Computed values

At the r2SCAN level, a (01-15)-oriented rhombohedral Ga10Ni3Pd2 surface [R-3m] (non-spin-polarized) shows an E_surf of 1.07 J/m^2.
According to r2SCAN, LiBa2OsO6 [Fm-3m] has a cell volume per atom of 13.3 Å^3/atom. When LiBa2OsO6 (Fm-3m) is measured, the volume is 13.31 Å³/atom (diffraction).
At the r2SCAN level, orthorhombic Ga3GeSr2 [Fmmm] shows a formation energy from the elements of -0.65 eV atom⁻¹.
According to r2SCAN+rVV10, tetragonal K2MgS4Si [P4/nbm] has a magnetic moment per atom of 0.00 Bohr magnetons per atom.
At the r2SCAN level, trigonal P2Ru2Th [P3_221] shows a computed bandgap energy of 0.35 eV.
At the r2SCAN level, Sn3O4 [P21/c] shows a modulus of rigidity (G) of 28 GPa and an E of 65 GPa.
At the r2SCANh level, orthorhombic Be9C3N2 [Pnnm] shows a computed bandgap energy of 2.51 eV.
At the r2SCAN level, the (10-12) surface of C14 Laves phase KAu2 [P63/mmc] shows a work function Φ of 2.33 eV.
At the r2SCAN level, tetragonal GeLaSc [P4/nmm] shows a modulus of rigidity (G) of 38 GPa and an E of 95 GPa.
According to r2SCAN, a (31-1)-oriented monoclinic B4BeW4 surface [C2/m] has an E_surf of 2.53 J/m^2.
At the r2SCAN+D4 level, tetragonal Hg3Ra5Sb [I4/mmm] shows a cell volume per atom of 42.2 Å^3/atom.
According to r2SCAN+rVV10, a (10-12)-oriented alpha-Na2S2 surface has an E_surf of 0.51 J/m^2.
According to r2SCAN, tetragonal BCuHg2S4 [I-4] has a crystal density of 6.53 g/cm3, a ΔE vs. competing phases of 35 meV/atom and a cohesive energy of 3.15 eV atom⁻¹.
At the r2SCAN level, a (102)-oriented tetragonal AgCu2NbTe4 surface [P-42m] shows an E_surf of 0.49 J/m^2.
According to r2SCAN, Nb3C2 [Fddd] has a cell volume per atom of 13.1 Å^3/atom.
At the PBE0 level, triclinic FeO48PSi22 [P1] shows a computed bandgap energy of 5.70 eV.
According to r2SCAN, a (100)-oriented cubic Cu5Zn8 surface [I-43m] has a work function Φ of 4.52 eV.
According to r2SCAN, a (011)-oriented orthorhombic BMoRe2 surface [Cmcm] has an E_surf of 3.45 J/m^2.
According to r2SCAN, monoclinic Hf4K3N9Ta2 [C2/m] has a bulk modulus of 139 GPa.
At the r2SCAN level, cubic Co28Ni [I-43m] shows a bulk modulus of 218 GPa.
At the a learned potential, on a structure that the potential relaxed and DFT didn't level, tetragonal Al9Au2Ba3Pd [P4/nmm] shows a volume of the MLFF-optimized structure without DFT optimization of 22.29 Å^3/atom, a MLIP formation energy (MLIP-relaxed structure, no DFT relaxation) of -0.491 eV atom⁻¹ and an energy relative to competing phases from a machine-learning potential, on a geometry optimized with the potential but not with DFT of 23 meV/atom.
According to r2SCAN+rVV10, hexagonal CsMnSe2 [P6_222] has a largest local moment of 3.49 Bohr magnetons, a magnetization of 0.00 T and an energy by which FM order is favored over the best competing order of -130 meV per magnetic atom.
At the HSE06 level, monoclinic Ba3PtS6Zr [Cc] shows a computed bandgap energy of 2.57 eV.
According to r2SCAN, monoclinic Hf9N24Ta7 [C2] has a cell volume per atom of 12.2 Å^3/atom.